DFT results

LiY$_2$Cu$_2$ (P4/mbm, No. 127) by r2SCAN => crystallographic density D$_x$ 4.854 g/cm³, average nearest-neighbor distance ⟨d$_{NN}$⟩ 2.813 Å, length of lattice vector a 7.652 Å, lattice parameter c 3.644 Å, mean distance d$_{avg}$ of the 14 nearest atoms from the Li site 3.319 Å
AgGaSO (Pc), P1 order with 50% unlike pairs by PBEsol => enthalpy of formation -0.8 eV per atom
C4H7BrClNS2 (Cc), at 0.5 GPa by HSE06+D3 => calculated E$_g$ 3.6 eV
MnGeO$_4$ (C2/m, No. 12) by r²SCAN+rVV10 => compression modulus 82 GPa
Pd$_5$CuP (P4/mmm, No. 123) by SevenNet-l3i5 (machine-learned potential) => V/N 15 Å3/atom
Ir7Sn (Fm-3m) by vdW-DF3-opt2 => V/N 15 Å3/atom
TaNb (P4/nmm, No. 129) by r²SCAN+SOC => DOS within ~0.4 eV of E$_F$ 1.319 states/eV per atom, total energy with respect to the Fd$\bar{3}$m-ordered phase -10.52 meV atom⁻¹
Mn$_2$Fe$_2$Al$_7$ (C2/m, No. 12) by r2SCAN => mean distance d$_{avg}$ of the 8 nearest atoms from the Fe site 2.570 Å
C$_3$H$_3$BrN$_2$O$_3$ (P2$_1$/m, No. 11) by r²SCAN+D3(BJ) => calculated E$_g$ 3.3 eV
Mg$_3$SnSe$_2$Te$_2$ (R3m, No. 160) by PET-MAD-S 1.6 (machine-learned potential) (remark: without LO-TO splitting) => maximum zone-center phonon frequency (no LO-TO splitting) 290 cm^-1
Pt$_2$Ag (I4/mmm, No. 139) by r2SCAN => DOS within ~0.4 eV of E$_F$ 0.996 states/eV per atom
Ti$_2$Au$_2$AlTl (P$\bar{4}$m2, No. 115) by PET-OMat-S (machine-learned potential) (remark: without LO-TO splitting) => maximum zone-center phonon frequency (no LO-TO splitting) 280 cm^-1
CdMn$_3$Se$_2$Te$_2$ (R3m, No. 160), under 0.5 GPa pressure by PBEsol (remark: not the ground state) => length of lattice vector a 4.285 Å, lattice parameter c 42.07 Å, crystallographic density D$_x$ 5.141 g/cm³, average nearest-neighbor distance ⟨d$_{NN}$⟩ 2.576 Å, shortest Se–X distance (X in the first shell) 2.491 Å, maximum distance from Se to its first-shell neighbors 2.632 Å
C$_9$H$_5$F$_3$MoO$_3$ (P1, No. 1), under 2 GPa pressure by r²SCAN+D3(BJ)-ATM => V/N 11 Å3/atom; vs experiment: C9H5F3MoO3 (P1) at ambient pressure: volume = 12.06 Å³/atom (123 K, diffraction)
HfN (P63/mmc), -1.5% uniaxial strain along [0001] by HISS => V/N 11 Å3/atom; vs experiment: unstrained HfN (Fm-3m): volume = 11.53 Å³/atom (diffraction)
La$_5$P$_4$Sb (R$\bar{3}$m, No. 166) by r2SCAN => crystallographic density D$_x$ 5.343 g/cm³, average nearest-neighbor distance ⟨d$_{NN}$⟩ 3.056 Å, length of lattice vector a 4.342 Å, lattice parameter c 53.69 Å, mean distance d$_{avg}$ of the 6 nearest atoms from the La site 3.082 Å
YIn$_3$AlN$_5$ (Imm2, No. 44), using the ScIn$_3$AlN$_5$ cell parameters by LDA => calculated E$_g$ 0.5 eV
NbCo$_4$Ti$_5$ (P4/mmm, No. 123), under 6 GPa pressure by PBEsol => DOS within ~0.2 eV of E$_F$ 1.063 states/eV per atom, maximum atom-resolved spin moment 0.017 μ_B, spin polarization around the Fermi energy 4.02 %
TaP (Fm-3m) by SOGGA11 => DOS within ~0.2 eV of E$_F$ 0.728 states/eV per atom, mean magnitude of the group velocity on the Fermi surface 7.176 10⁵ m/s
Ta$_2$MoO$_6$ (P$\bar{3}$1m, No. 162) by vdW-DF2 => V/N 13 Å3/atom
Ag$_2$Cu$_4$Pt$_3$Sn$_3$ (P3m1, No. 156) by PBEsol => enthalpy of formation -0.1 eV per atom
NiCuAl$_3$ (Imm2, No. 44) by PET-OMat-S (machine-learned potential) (remark: doubtful: it relaxed to a cell whose proportions differ from the given one's by over 8%) => enthalpy of formation -0.3 eV per atom
Co5In2Ni (R3m), -2% biaxial strain in the (10-10) plane by r2SCAN => DOS within ~0.2 eV of E$_F$ 0.787 states/eV per atom, spin polarization around the Fermi energy -60.96 %, maximum atom-resolved spin moment 2.152 μ_B, elastic strain energy 2.062 meV atom⁻¹, average in-plane stress (tensile positive) -1.083 GPa
Li12As2BiP (Imm2) by HSE06 => calculated smallest direct gap 1.815 eV